Formula	Space group	System	lab value	Functional	Remark	Result
Cd3SeTe2	I-4m2	+0.8% biaxial strain parallel to (001)	-	MACE-MPA-0 (machine-learned potential)	-	average volume per atom 34.7 A^3/atom
Bi3SbS6	R-3m	-	-	PBE0@PBE	-	calculated energy band gap 1.38 eV
YGaN2	P3m1	-	-	LDA	-	average volume per atom 14.3 A^3/atom
Sn2Cu2Th	P4/nmm	+2% biaxial strain parallel to (001)	-	PBEsol	-	strain energy 4.790 meV/atom; average in-plane normal stress (+ tensile, − compressive) 1.806 GPa
pyrochlore Mn2Y2O7	-	-0.75% biaxial strain parallel to (001)	unstrained Mn2Y2O7 (Fd-3m): saturation moment per atom 0.4818 μB (powder, 5 K, magnetization versus field)	SCAN	-	magnetization M 0.55 Bohr magnetons per atom
PbZrBa2O6	P4/mmm	ε_biax = +2.4% in the (001) plane, all other strains zero	-	PBEsol	doubtful	hole effective mass (harmonic mean over directions) 1.482 m0
Sc3LuO6	R3	-	-	PBE	doubtful	hole effective mass (harmonic mean over directions) 2.268 m0
Re2W2Se7Te	Pm	-	-	LDA	-	DOS within ~0.4 eV of EF 0.384 states/eV per atom
Bi2Te3 (bismuth(III) telluride)	-	freestanding sheet, biaxial in-plane strain ε = +2.25%	-	PBE	-	calculated energy band gap 0.74 eV
Mg2GeSiO6	R3	+1% biaxial strain parallel to (0001)	-	PBEsol	-	average volume per atom 9.5 A^3/atom
AgSbBr4	-	freestanding sheet	-	PBEsol	-	lattice constant a 4.028 Å; b 7.154 Å; nearest-neighbor distance averaged over all atoms 2.796 Å; vertical distance between the top and bottom atoms 3.399 Å
C49 titanium disilicide	Cmcm	-	-	PBEsol	-	longest Si bond length in the first coordination shell 3.101 Å
Al5NbTi2	Pmm2	-1% biaxial strain parallel to (100)	-	PBEsol	-	DOS within ~0.2 eV of EF 0.492 states/eV per atom
TiZrHfN3	P3m1	-	-	LDA	-	DOS within ~0.2 eV of EF 0.350 states/eV per atom
InGaAl2N4	P-42m	-	-	PET-OMAD-S (machine-learned potential)	-	average volume per atom 11.9 A^3/atom
Al3GaO6	R3	-	Al3GaO6 (alloy, R-3c): band gap 7.88 eV (film, XPS energy-loss onset)	r2SCAN	-	calculated energy band gap 5.74 eV
Sc4Se3Te3	C2/m	-	-	LDA	doubtful: the gap is so narrow that the bands may be inverted	me* 0.24 m0
Nb3Ta2N5	Cm	+1% biaxial strain parallel to (001)	-	PET-MAD-S 1.6 (machine-learned potential)	-	strain energy 4.005 meV/atom; average in-plane normal stress (+ tensile, − compressive) 5.974 GPa
BiGaO2Te	I4mm	on the lattice of BiInO2Te	-	r2SCAN	-	DOS within ~0.2 eV of EF 0.102 states/eV per atom
In2Ba3O6	I4/mmm	-	a = 4.187, c = 21.704 Å (diffraction)	PBEsol	doubtful	c 21.42 Å
Al3As2Sb	Imm2	uniaxial [010] strain of -1%	-	MACE-MPA-0 (machine-learned potential)	-	strain energy 0.682 meV/atom; uniaxial stress (+ tensile, − compressive) -0.870 GPa
Hg2SSe	P-4m2	+0.5% uniaxial strain along [001]	-	r2SCAN	without LO-TO splitting	maximum zone-center phonon frequency (no LO-TO splitting) 224 cm⁻¹
Re4S5Se3	Pm	-	-	PBE+D3(BJ)	-	ΔEf -0.38 eV per atom
In3GaTeSe3	P3m1	+1.2% biaxial strain in the (0001) plane	-	PET-OMat-S+D3(BJ) (machine-learned potential)	-	average volume per atom 29.8 A^3/atom
VTiBa2S6	P-3m1	-	-	PBE	doubtful	DOS within ~0.2 eV of EF 0.320 states/eV per atom
Fe3Co	Cmmm	-	Fe3Co (phase not stated): saturation moment per atom 2.5 μB (approximate peak value of Fe-Co alloys near this composition)	WC	-	magnetization M 2.17 Bohr magnetons per atom
IrCu	Pm-3m	-	-	revTPSS	-	calculated energy band gap 0.00 eV
MgCdTe2	P3m1	-	-	LDA	-	ΔEf -0.55 eV per atom
WInO3	Pm-3m	uniaxial [001] strain of +0.75%	-	PET-OMat-S (machine-learned potential)	-	lowest zone-center optical phonon frequency (negative if imaginary) 84.65 cm⁻¹
Mn2VTiB2	Fmm2	+3% [010]/[100] shear strain	-	r2SCAN	-	magnetization M 0.48 Bohr magnetons per atom
AgSe3	Im-3m	-	-	PET-OMat-S (machine-learned potential)	-	lowest zone-center optical phonon frequency (negative if imaginary) 73.31 cm⁻¹
Al2CuCo2	I4/mmm	-	-	revPBE	doubtful: it includes the strain energy of another functional's geometry	ΔEf -0.22 eV per atom